- monoclinic Na₅InGe₂ (space group P2₁/m): DFT (PBEsol) computed energy gap 0.00 eV
- tetragonal rutile SnO₂: DFT (PBE) computed energy gap 0.98 eV; vs measured: band gap = 3.5 eV (approximate)
- monoclinic Hf₃NbAlSi₃ (space group Pm): SCAN computed energy gap 0.00 eV
- trigonal MnCuTe₂ (space group P3̄m1): DFT (PBEsol) computed energy gap 0.00 eV
- trigonal HgZn₂SeTe₂ (space group P3m1), (101̄0) biaxial strain, ε_∥ = +4.5%, ε_⊥ = 0: r2SCANh computed energy gap 0.64 eV
- LaYO3 (space group P3m1): HSE06@PBE computed energy gap 5.84 eV
- La4Zr3O12 (space group R-3), -1% biaxial strain in the (0001) plane: SCAN computed energy gap 4.61 eV
- trigonal ScGe₂SbS₅ (space group P3m1), biaxial ε_∥ = +2%, (0001) plane: rev-vdW-DF2 computed energy gap 0.78 eV
- trigonal MgGe₂ZrO₅ (space group P3m1), biaxial ε_∥ = -0.75%, (0001) plane: HSE06@PBE computed energy gap 2.34 eV
- half-Heusler HfNiSi, biaxial ε_∥ = -1.5%, (001) plane: DFT (PBE) computed energy gap 0.63 eV
- orthorhombic HfTi₂O₆ (space group C222), lattice parameters set to GeTi₂O₆ values: PBE0 computed energy gap 6.54 eV
- tetragonal LaOBiS₂ (space group P4/nmm), -0.75% uniaxial deformation along [110]: HSE06@PBE computed energy gap 1.25 eV; vs measured: unstrained LaOBiS2 (tetragonal layered, CeOBiS2 type, P4/nmm): band gap = 1.0 eV (powder, diffuse reflectance)
- α-cristobalite SiO₂ (space group P4₁2₁2): HSE06 hybrid DFT computed energy gap 7.45 eV; vs measured: SiO2 (amorphous, fused silica): band gap = 9.0 eV (298 K)
- rhombohedral In₂GaAlSe₆ (space group R3), -0.5% uniaxial deformation along [112̄0]: DFT (PBE) computed energy gap 0.00 eV
- Ag2TaNbO6 (space group R3): DFT (PBEsol) computed energy gap 1.60 eV
- orthorhombic Sn₂GeSiO₈ (space group Cmmm), +1.2% uniaxial deformation along [001]: HSE06@PBE computed energy gap 3.20 eV